r²SCAN predicts that Zr2Ag3 in I4/mmm has a theoretical band gap of 0.00 eV.

r²SCAN gives diindium pentatelluride (In2Te5) in I4/m a static relative permittivity of 20.8.

PET-MAD-S 1.6 (machine-learned potential) predicts that RuGe2 in C2/m (+1% uniaxial strain along [100]) has a lowest ω_opt(Γ) (< 0 if imaginary) of 104.1 cm^-1.

HSE predicts that MgPbF6 in R-3 (on the lattice of CdPbF6) has a theoretical band gap of 5.08 eV.

mBEEF gives Hf5In in P-62m a D(E) averaged from about 0.2 eV below to about 0.2 eV above EF of 0.641 states/eV per atom.

GGA-PBEsol predicts that Cs2NaInH6 in Fm-3m has a lowest ω_opt(Γ) (< 0 if imaginary) of 74.61 cm^-1, a mean high-frequency relative permittivity of 4.148, a directionally averaged long-wavelength refractive index of 2.037 and a birefringence Δn (ne − no) of 0.000.

r²SCAN gives ordered Ta0.5Nb0.5CoSi0.5Ge0.5 in I-4 an E_f of -0.57 eV per atom.

DFT-LDA predicts that Ta3V2CN4 in P-6m2 (remark: doubtful: it includes the strain energy of another functional's geometry) has an E_f of -1.26 eV per atom.

GGA-PBEsol gives CsLaZnTe3 in Cmcm an E_f of -1.12 eV per atom.

GLLB-SC gives ordered Ba0.75Ca0.25S in Cmmm (remark: doubtful) a me* of 0.47 m_e.

MACE-MPA-0 (machine-learned potential) gives Ta5Mo3 in P4/mmm a Voigt–Reuss–Hill shear modulus of 71.87 GPa, an E_VRH of 196.8 GPa, an elastic stiffness coefficient c11 of 417.1 GPa, an elastic stiffness coefficient c12 of 167.1 GPa, an elastic stiffness coefficient c13 of 168.7 GPa and an elastic stiffness coefficient c33 of 418.6 GPa.

HSE predicts that Na2SnTeO6 in R3 (+1% uniaxial strain along [0001]) has a theoretical direct band gap of 4.531 eV.

r²SCAN predicts that CaLuNO in Pmma (remark: without LO-TO splitting) has a highest Γ-point phonon frequency of 557 cm^-1.

r²SCAN gives InAlP2 in P-4m2 (+3% biaxial strain in the (100) plane) a lowest ω_opt(Γ) (< 0 if imaginary) of 65.53 cm^-1, a mean high-frequency relative permittivity of 8.610 and a directionally averaged long-wavelength refractive index of 2.934. Experimentally, InAlP2 (alloy, F-43m) has a refractive index of 2.9251 (film, at 1735.21 nm, spectroscopic ellipsometry at 1.735 µm).

HSE06+D3(BJ) predicts that ZrSSe in P-3m1 has a lowest ω_opt(Γ) (< 0 if imaginary) of 34.82 cm^-1.

r²SCAN predicts that ordered Cu2Al0.5Ga0.5S3 in Cm has a mean Al–neighbor distance (4 nearest neighbors) of 2.269 Å and a mean Ga–neighbor distance (4 nearest neighbors) of 2.292 Å.